Simulation summary

Crystal; Symmetry; System; Theory; Remark; Result; observed
SnNbGe2; Pmc21; -; AM05; -; volume per atom 19.2 Å³ per atom; -
RuCuAl4; R-3m; -; PBEsol; -; "elastic stiffness constant C33 203.6 GPa; elastic stiffness constant C44 40.22 GPa; polarization-averaged intraband plasma energy 5.716 eV; in-plane Drude plasma frequency 6.426 eV; Drude plasma energy ħω_p along the c axis 3.928 eV; direction-averaged ρλ 11.87 10⁻¹⁶ Ω m²"; -
beta-Si₃N₄; -; ε_[112̄0] = -0.75%, uniaxial; LDA; -; calculated band-gap energy 4.11 eV; unstrained Si3N4 (amorphous): band gap = 5.0 eV (stoichiometric)
Ga₄NP₂Sb; Pmm2; -; HSE06; -; volume per atom 19.6 Å³ per atom; -
delafossite CuLaO₂; -; (0001) biaxial strain, ε = -1.2%; PBEsol; -; volume per atom 17.4 Å³ per atom; unstrained CuLaO2 (R-3m): volume = 18.10 Å³/atom (diffraction)
BiLi₂NaBr₆; R3̄; (0001) biaxial strain, ε = +2.25%; PBEsol; -; calculated band-gap energy 3.26 eV; -
Ru₂MnAs; Fm3̄m; -; LDA; -; total magnetic moment per atom 0.97 μ_B/atom; -
PbFe₂Ba₃Se₉; P3̄m1; -; r²SCAN; -; enthalpy of formation -0.99 eV/atom; -
SnCaSeTe; Pmm2; -; PBEsol; -; "isotropic shear modulus μ (Hill approximation) 21.42 GPa; Hill-averaged Young's modulus 54.69 GPa; ν_VRH 0.277; longitudinal sound velocity vl (polycrystalline) 3.643 km s⁻¹; polycrystalline shear wave velocity 2.024 km s⁻¹; Debye temperature from elastic constants 218.4 K"; -
Al₃AuCa₃Ge₂; P6̄2m; -; PBEsol; -; "elastic stiffness constant C33 151.1 GPa; elastic stiffness constant C44 67.32 GPa; ν_VRH 0.179; longitudinal sound velocity vl (polycrystalline) 5.406 km s⁻¹; polycrystalline shear wave velocity 3.379 km s⁻¹; Debye temperature from elastic constants 406.7 K"; -
LuInSb2O8; Cm; -; PBEsol; -; "frequency of the lowest Γ-point optical mode (negative values denote imaginary frequencies) 74.79 1/cm; mean electronic dielectric constant ε∞ 4.070; isotropically averaged refractive index n(λ → ∞) 2.017"; -
NbHf₃Ta₄C₄; P1; -; HSE06; -; "density of states within about 0.4 eV of the Fermi energy 0.346 states/eV per atom; formation energy referenced to the C2/m phases of TaNbC and TaHfC 3.765 meV atom⁻¹"; -
antiperovskite AlLa₃C; -; -; r²SCAN; -; enthalpy of formation -0.32 eV/atom; -
CsAuSe3; C2/c; -; r²SCAN; -; calculated smallest direct gap 1.635 eV; -
SnTiS₄; P3m1; (0001) biaxial strain, ε = -3%; r²SCAN+rVV10; -; calculated smallest direct gap 0.681 eV; -
La2CF2; P-3m1; -; HSE06; -; calculated band-gap energy 1.59 eV; -
Cu2Ga2STe3; C2; -1% biaxial strain in the (001) plane; r²SCAN; without LO-TO splitting; maximum zone-center phonon frequency (no LO-TO splitting) 309 1/cm; -
B₄N₃As; P3m1; (0001) biaxial strain, ε = +2.4%; r²SCAN; -; volume per atom 7.9 Å³ per atom; -
Ca2PdPtN2; Pmmm; -; PBEsol; -; "density of states within about 0.2 eV of the Fermi energy 0.380 states/eV per atom; isotropic shear modulus μ (Hill approximation) 50.65 GPa; Hill-averaged Young's modulus 131.9 GPa; polarization-averaged intraband plasma energy 4.570 eV; direction-averaged ρλ 14.60 10⁻¹⁶ Ω m²; ν_VRH 0.302"; -
Al₂PtMo; P4/mmm; -; LDA; -; calculated band-gap energy 0.00 eV; -
Hf₃Ge₃N₈; R3̄m; -; r²SCAN+D3(BJ); -; volume per atom 11.6 Å³ per atom; -
ordered Mg₀.₅Zn₀.₅Se₀.₅Te₀.₅; R3m; -; SevenNet-l3i5 (machine-learned potential); -; enthalpy of formation -0.83 eV/atom; -
SnZrO₄; I4₁/a; -; r²SCAN+D3(BJ); doubtful: the cell and its end members may not have kept one structure; formation energy referenced to the P42/nmc phases of ZrO₂ and SnO₂ -19.22 meV atom⁻¹; -
ordered Ta₂.₅Nb₀.₅Rh; P4̄m2; -; r²SCAN-L; -; enthalpy of formation -0.30 eV/atom; -
Zn₄AgInLa₆; I4/mmm; -; PBEsol; -; volume per atom 26.1 Å³ per atom; -
CdCu₂GeS₂Se₂; C2; -; HSE06; -; calculated band-gap energy 1.23 eV; -
ordered Cd₀.₂₅Hg₀.₂₅Zn₀.₅Te₀.₂₅Se₀.₇₅; Cm; -; r²SCAN; -; enthalpy of formation -0.60 eV/atom; -
ordered LuInSe₂.₅S₀.₅; Cm; -; optB88-vdW; -; volume per atom 28.1 Å³ per atom; -
ordered Cs₃Au₂Br₀.₅Cl₀.₅; I4/mmm; -; vdW-DF-C09; -; enthalpy of formation -0.98 eV/atom; -
Y₂La₃Cd; P4/mmm; -; vdW-DF-cx; doubtful: it includes the strain energy of another functional's geometry; enthalpy of formation -0.08 eV/atom; -
Cu3Au-type Mn₃Ge; -; +2.4% [001] uniaxial strain, lateral dimensions fixed; HSE06; -; total magnetic moment per atom 3.23 μ_B/atom; unstrained Mn3Ge (D0_22, I4/mmm): saturation moment per atom = 0.23 μB (298 K, composition Mn3.4Ge)
AgTlS2; P-4m2; -; PBEsol; -; enthalpy of formation -0.15 eV/atom; -